When O2Sn (P42/mnm) is measured, the band gap is 3.8 eV (rutile, powder, UV-vis-NIR diffuse reflectance).
Q: What does hybrid DFT (HSE06) give for tetragonal rutile O2Sn?
A: The calculated band-gap energy is 2.35 eV.

Q: What does DFT-PBEsol give for trigonal C4Hf3Ti3 [P3m1] (external pressure of 16 GPa)?
A: The volume is 12.4 Å^3/atom.

Task: estimate the DFT-PBEsol result for Rb4GaNbF12 [P-3m1].
Answer: calculated band-gap energy 3.41 eV

Q: What does DFT-PBEsol give for rhombohedral N2RuZr [R-3m] (under uniaxial strain of +1.5% in the [11-20] direction)?
A: The volume is 10.4 Å^3/atom.

Q: What does DFT-PBE give for cubic Br6Cs2Se [Fm-3m]?
A: The volume is 38.3 Å^3/atom.

As measured, unstrained Al (fcc, Fm-3m) has a density of 2.7 g/cm³.
Task: estimate the DFT-PBE result for fcc Al ((110) biaxial strain, ε = -2.4%).
Answer: ρ 2.769 g/cm3, mean NN distance 2.787 Å, min. Al–1NN distance 2.787 Å, first-shell Al bond distance (max.) 2.947 Å and (110) out-of-plane strain 3.203 %

Task: estimate the optB88-vdW result for hexagonal La2O2S [P-3m1] ((11-20) biaxial strain, ε = -1.2%) (remark: doubtful: the differences between the cells may be largely numerical noise or rounding; without LO-TO splitting).
Answer: highest phonon wavenumber at q = 0 (without LO–TO splitting) 412 1/cm

Q: What does DFT-PBEsol give for orthorhombic Ga2LaNi [Cmmm] (external pressure of 6 GPa)?
A: The cell parameter a is 4.123 Å, the cell length b is 17.18 Å, the lattice parameter c is 4.089 Å, the ρ is 7.731 g/cm3, the mean NN distance is 2.560 Å and the min. La–1NN distance is 3.132 Å.

Measurements on Li6NBr3 (Fm-3m) find a volume of 17.59 Å³/atom (diffraction).
Task: estimate the DFT-PBEsol result for Li6NBr3 [Fm-3m].
Answer: volume 17.5 Å^3/atom

Task: estimate the DFT (r2SCAN) result for hexagonal SeZr [P63/mmc] (remark: doubtful).
Answer: average electron speed at the Fermi level 3.816 10⁵ m/s

Q: What does DFT-PBEsol give for orthorhombic B4CrMo2Ti [Amm2] ((100) biaxial strain, ε = +1%)?
A: The DOS near EF (about ±0.2 eV) is 0.528 states/eV per atom, the DOS spin polarization near EF is 11.06 % and the largest atomic spin magnetic moment is 0.620 Bohr magnetons.

Q: What does DFT-PBE give for an isolated sheet of GeSe4Sn?
A: The electron affinity χ is 5.56 eV.